Calculated properties

KAg3Se2 in C2/m, neutral Ag vacancy (next to 6 Ag and 3 Se), 36-atom cell, from the pure elements by PBE → formation energy 0.6 eV
Al5In3P2As2Sb4 in Cm by PET-OMat-S+D3(BJ) (machine-learned potential) → volume 27 Å³ per atom
WSiGe(0001) surface in #153, thickness t = 11.1 Å by r2SCAN → work function 4.3 eV
Ga2AlN3 in #8, P-for-N substitution (P_N) (site 3 of 6), site fraction 1/18 by HSE06@PBE → computed widest gap near the Fermi level 2.997 eV, computed gap between filled and empty levels 2.997 eV [measured: Ga2AlN3 (alloy, P63mc): band gap = 4.09 eV (film, photoluminescence peak)]
Li3YBi2 in #164 by PBE → volume 23 Å³ per atom
ordered In0.25Ga0.75Se, Ge-for-In substitution (Ge_In) in a sheet, site fraction 1/4 by PBE (remark: doubtful) → substitution energy 1.2 eV
CdO(110) surface in #216, thickness t = 10.9 Å by PBE → surface energy 0.7 J/m² [measured: CdO (Fm-3m): mean surface energy = 0.5 J/m² (rough surface enthalpy from heat of dissolution of powder, heat of solution calorimetry)]
SnGe5C6 in #157 by LDA → longitudinal speed of sound in a polycrystal 7.879 km/s, transverse speed of sound in a polycrystal 4.951 km/s, elastic Debye temperature 708.5 K
cinnabar HgTe(10-10) surface, thickness t = 17.8 Å by PBE → computed band gap 0.8 eV [measured: bulk HgTe (phase not stated): band gap = 0.0 eV (zero-gap material)]
KAlMo2O8 in #164 by r2SCAN → computed widest gap near the Fermi level 4.257 eV, computed gap between filled and empty levels 4.257 eV
ordered W0.5Mo0.5(010) surface in #67, thickness t = 4.4 Å by PET-OMat-S (machine-learned potential) → surface energy 2.8 J/m²
Ca2NbTiO6 in #123 by LDA → density of states within about 0.4 eV of the Fermi level 0.200 states/eV per atom
half-Heusler MgCuSn(110) surface, thickness t = 4.4 Å by LDA → work function 4.4 eV
ordered Ge0.625Si0.375 in #8, neutral antisite Ge on the Si sublattice (Ge_Si) (site 1 of 6), 32-atom host supercell, Ge-rich regime by PET-OMat-S (machine-learned potential) → formation energy 0.1 eV
TiSnSi2O8 in #156 by r2SCAN → mean electron effective mass 1.18 electron masses
orthorhombic LiInSe2(010) surface, thickness t = 8.4 Å by rev-vdW-DF2 → ionization potential 6.1 eV